First-principles data

Compound; Space group; System; Method; Calculated lowest direct bandgap [eV]; experimental value
InGaZnO4; R3m; at 4 GPa; SCAN; 1.718; InGaZnO4 (R-3m) at ambient pressure: band gap 3.5 eV (single crystal)
Ag₂LaYSe₄; P2/m; on the lattice of Na2LaYSe4; r2SCAN+D3(BJ); 2.251; -
GaAl4P5; I-4; -1.6% biaxial strain in the (001) plane; DD-RSH-CAM; 2.640; -
Zr₂N₂O; I4/mmm; +1.6% biaxial strain in the (001) plane, other dimensions held; r2SCAN0; 4.011; -
half-Heusler TaRhSn; -; -; HSE06; 2.084; -
BaPb₃S₄; Cmmm; +1.6% uniaxial strain along [010], other dimensions held; DSH; 1.522; -
K₃AgCl₄; Cmmm; -; HSE06; 4.657; -
Hg3ZnSTe3; R3m; +1.2% biaxial strain in the (11-20) plane; mBJ; 0.582; -
CsMgBeI5; P1; -; DD-RSH-CAM; 6.206; -
NaBaIrH6; F-43m; -; DD-RSH-CAM; 6.111; -
hexagonal GaN; -; +3% shear strain between [0001] and [1-100]; LDA; 1.928; unstrained GaN (hexagonal, P63mc): band gap 3.4 eV
alpha-quartz SiO₂; P3₂21; at 12 GPa; mBEEF; 7.827; SiO2 (P42/mnm) at ambient pressure: optical gap 8.75 eV (single crystal, 290 K, optical absorption threshold)